First-principles data

* TeAsBr [P3m1]: SCAN+rVV10 volume 29 Å3/atom
* YFeIrSi2 [#119], +1% biaxial strain in the (001) plane: HSE06 calculated Eg 0.0 eV
* Fe2Ni [#71]: MACE-MPA-0 (machine-learned potential) volume 12 Å3/atom
* LuRhH6 [#166]: r²SCAN D_calc 7.493 g/cc, average nearest-neighbor distance ⟨dNN⟩ 1.722 Å, cell parameter a 4.339 Å, c-axis lattice parameter 11.58 Å, average Lu-site bond length (12 nearest neighbors) 2.389 Å
* CmPt2 [#227]: HSE06 density of states within about 0.2 eV of the Fermi energy 0.331 states/eV per atom, spin polarisation of the electronic states near the Fermi level 26.07 %, largest atomic spin magnetic moment 6.956 μB
* NaRuBi2O6 [#146]: PBEsol density of states within about 0.2 eV of the Fermi energy 0.529 states/eV per atom
* Li2ZnSn [#216]: SevenNet-0 (machine-learned potential) volume 17 Å3/atom [experiment: Li2ZnSn (Fm-3m): volume = 18.38 Å³/atom (diffraction)]
* HgPb4SSe4 [#160]: HSE06 ΔHf -0.4 eV atom⁻¹
* Sr2CoZnO2Te2 [#156]: MACE-MPA-0 (machine-learned potential) volume 24 Å3/atom
* Ti8SnGeN4O2 [#44], -3.6% biaxial strain in the (001) plane, other dimensions held: r²SCAN density of states within about 0.4 eV of the Fermi energy 0.463 states/eV per atom, mean in-plane stress (negative in compression) -20.61 GPa
* FeRh4ZnPb2 [#123]: HSE12 calculated Eg 0.0 eV
* Sr4WSnO8 [#123]: SCAN density of states within about 0.4 eV of the Fermi energy 0.184 states/eV per atom